compound  symmetry  system  method  remark  result  observed
AlNiMoTa  F-43m  -  PET-OMat-S (machine-learned potential)  without LO-TO splitting  top optical phonon 290 cm-1  -
SnNaKF6  P312  -  HSE06  -  computed band gap 7.94 eV  -
AlZn2Pt  P63/mmc  -  r2SCAN  -  resistivity from phonons at 300 K (in the basal plane) 7.446 μΩ cm; resistivity from phonons at 300 K (along c) 17.64 μΩ cm; electron-phonon coupling constant λ 0.314; electrons' mean free path at 300 K 15.44 nm  -
BiCaKI6  P312  -  PBEsol  -  energy of formation -1.27 eV/atom  -
CaZn2PBr3  Pm  -  HSE06  -  computed smallest direct gap 2.883 eV  -
Ga3InAs4  Pmm2  -  AM05  -  volume 24.6 Å³/atom  -
NiAl2S4  C2/m  -  LDA  -  net moment 0.00 μB/atom  -
wurtzite ZnS  -  -  HSE06  -  computed band gap 3.31 eV  band gap 3.91 eV (2H, 2 K, gap at Gamma)
NbTa3Hf2C6  P-3m1  -  SevenNet-l3i5 (machine-learned potential)  -  lowest optical phonon at the zone centre (negative if imaginary) 65.23 cm⁻¹  -
GaAlSSe2  R3m  -  rVV10  doubtful  hole mass (harmonic mean over directions) 0.442 m_e  -
AuTa  Cmme  pressure: 5 GPa  MACE-MPA-0 (machine-learned potential)  -  lowest optical phonon at the zone centre (negative if imaginary) 30.83 cm⁻¹  -
ZnCu2I4  I-42m  -  rMS-RPBEl  doubtful: it includes the strain energy of another functional's geometry  energy of formation -0.26 eV/atom  -
InB3N4  Pm  -  PET-MAD-S 1.6 (machine-learned potential)  -  lowest optical phonon at the zone centre (negative if imaginary) 145.9 cm⁻¹  -
Al9WTa2  Fmmm  -  PBEsol  -  volume 15.3 Å³/atom  -
ZrMgBaSe4  P4/nbm  -  PET-OMat-S (machine-learned potential)  -  lowest optical phonon at the zone centre (negative if imaginary) 34.97 cm⁻¹  -
CuLi2P  F-43m  -  PET-OMat-S (machine-learned potential)  -  longitudinal speed of sound in a polycrystal 5.970 km/s; transverse speed of sound in a polycrystal 3.425 km/s; elastic Debye temperature 494.4 K  -
AuAgPb4  P4/mmm  -  PBEsol  -  density 11.44 g/cm³; mean distance to the nearest neighbour 2.985 Å; lattice constant a 4.885 Å; lattice constant c 6.894 Å; mean distance from the Pb site to its 10 nearest neighbours 3.267 Å  -
PdSr2H4  I4/mmm  -  HSE06  -  computed band gap 1.40 eV  -
GaAlIn2Se4  P1  (001) in-plane biaxial strain of +1.6%  PBEsol  without LO-TO splitting  top optical phonon 365 cm-1  -
InV2Hf3  Cmmm  -  r2SCAN  -  density of states within about 0.2 eV of the Fermi level 0.492 states/eV per atom; spin polarisation near the Fermi level -67.70 %; largest spin moment on one atom 2.260 μB  -
CuLaBaS2Te  Cmcm  -  PBEsol+D3  -  energy of formation -1.64 eV/atom  -
Ga4InAs2Sb3  Imm2  (001) in-plane biaxial strain of +2%, no out-of-plane cell relaxation  MACE-MPA-0+D3(BJ) (machine-learned potential)  -  energy relative to the unstrained cell 7.534 meV/atom; mean in-plane stress, positive in tension 2.107 GPa  -
Mg6SSe2Te3  Pm  (100) in-plane biaxial strain of +2.4%  LDA  -  energy relative to the unstrained cell 6.193 meV/atom; mean in-plane stress, positive in tension 1.450 GPa  -
Cu2ScLuO4  P-3m1  -  PBEsol  -  shear modulus (Hill average) 40.99 GPa; Young's modulus (Hill average) 112.0 GPa; elastic constant C11 201.9 GPa; elastic constant C12 70.86 GPa; elastic constant C13 106.2 GPa  -
MgBa2Se3  Immm  -  LAK  -  hole mass (harmonic mean over directions) 0.615 m_e; median energy of the optical transitions 6.149 eV  -
AlLuO3  R3c  -  r2SCAN  -  volume 10.0 Å³/atom  -
CaSrBa2  F-43m  -  MACE-MPA-0 (machine-learned potential)  -  shear modulus (Hill average) 4.63 GPa; Young's modulus (Hill average) 12.12 GPa; elastic constant C11 12.22 GPa; elastic constant C12 9.75 GPa; elastic constant C44 10.26 GPa; Poisson's ratio (Hill average) 0.309  -
Pt2Rb3KH4  P-4m2  uniaxial strain ε = -0.8% along [100]  ωB97X  -  computed band gap 6.81 eV  -
Zn7Se4S2Te  Cm  -  optB88-vdW  doubtful: it includes the strain energy of another functional's geometry  energy of mixing from Zn7Se6Te and Zn7S6Te in the Imm2 structure 3.590 meV/atom  -
Au2MgGeS2Se2  C2  -  HSE12  -  computed band gap 2.22 eV  -
InZn2Sr  F-43m  -  PET-OMAD-S (machine-learned potential)  -  lowest optical phonon at the zone centre (negative if imaginary) 77.86 cm⁻¹  -
27R-SiC  R3m  +3% uniaxial strain along [1-100]  HSE06  -  volume 10.5 Å³/atom  unstrained SiC (27-layer polytype, R3m): volume 10.34 Å³/atom (diffraction)